First-principles data

When ordered Ba₀.₅Sr₀.₅TiO₃ (space group Fm3̄m) (+3.38% shear deformation between [001] and [110]) is calculated with PBEsol, the computed direct gap Eg,dir is 1.651 eV. Measurements on Ba0.5Sr0.5TiO3 (alloy, Pm-3m) find a smallest direct gap of 3.96 eV (film, optical transmittance). We ran PW91 on cadmium(II) telluride (CdTe) and found that its computed direct gap Eg,dir is 0.587 eV. As measured, it has a band gap of 1.44 eV (cubic, direct). When gallium antimonate (GaSbO₄) (space group P3₁21) is calculated with PBE0@PBE, the computed direct gap Eg,dir is 4.649 eV. We ran rSCAN on GeSi3 (space group P-4m2) and found that its computed direct gap Eg,dir is 0.853 eV.